When monoclinic NdCuMgSe3 [P21/m] is calculated with DFT (r2SCAN), the hole mass (along b) is 0.39 m_e and the hole mass (at 2° from a) is 3.7 m_e. When monoclinic BaYAgSe3 [P21/m] is calculated with r2SCAN+rVV10, the volume is 27.6 Å³/atom. In the lab, BaYAgSe3 (Cmcm) shows a volume of 26.36 Å³/atom (diffraction). When monoclinic CsTl2SeF [P21/m] is calculated with r2SCAN+rVV10 shifted to the HSE06 gap, the calculated onset above band gap is 0.03 eV, the onset of direct absorption at 10 per μm is 2.35 eV, the direct absorption at 589 nm is 3.8 per μm and the efficiency of an ideal solar cell 0.5 μm thick by direct absorption is 30.7 %. We ran DFT (r2SCAN) on FrRh(SO4)2 [P-1] and found that its electron mass (at 3° from [1−10]) is 2.2 m_e and its electron mass (at 2° from [110]) is 8.3 m_e. When monoclinic Rb3Ca2NpO6 [C2/m] is calculated with DFT (r2SCAN), the electron mass (along a) is 7.0 m_e and the electron mass (along b) is 10 m_e. When orthorhombic BaS3 [P21212] is calculated with r2SCAN+rVV10, the electrons per atom (filled shells, Ba 5p) is 6.0, the band centre from the valence band top (filled shells, Ba 5p) is -12.78 eV, the electrons per atom (filled shells, S 3p) is 4.6 and the band centre from the valence band top (filled shells, S 3p) is -3.24 eV. We ran DFT (r2SCAN) on rhombohedral Mg4PdCu2 [R-3m] and found that its mean Bader basin volume (Mg) is 7.0 Å³, its mean Bader basin volume (Pd) is 28.8 Å³ and its mean Bader basin volume (Cu) is 31.9 Å³. When hexagonal HfCu2Zn3 [P6/mmm] is calculated with DFT (r2SCAN), the mean Bader charge (Hf) is 1.60 e, the mean Bader charge (Cu) is -0.54 e and the mean Bader charge (Zn) is -0.17 e. When Sc3Hf2Si4 [P41212] is calculated with DFT (r2SCAN), the mean Bader charge (Sc) is 1.49 e, the mean Bader charge (Hf) is 1.27 e and the mean Bader charge (Si) is -1.75 e. When triclinic CaLa4Y4 [P-1] is calculated with DFT (r2SCAN), the net moment is 0.00 μB/atom. When Cr2Pu5S12 [C2/m] is calculated with DFT (r2SCAN), the hole mass (at 7° from a) is 8.0 m_e, the hole mass (along b) is 22 m_e and the hole mass (at 7° from the normal to the ab plane) is 38 m_e. We ran DFT (r2SCAN) on monoclinic LaCuC [C2/m] and found that its nearest neighbours (C–C) is 1.31 Å, its nearest neighbours (Cu–Cu) is 2.41 Å and its nearest neighbours (La–C) is 2.52 Å.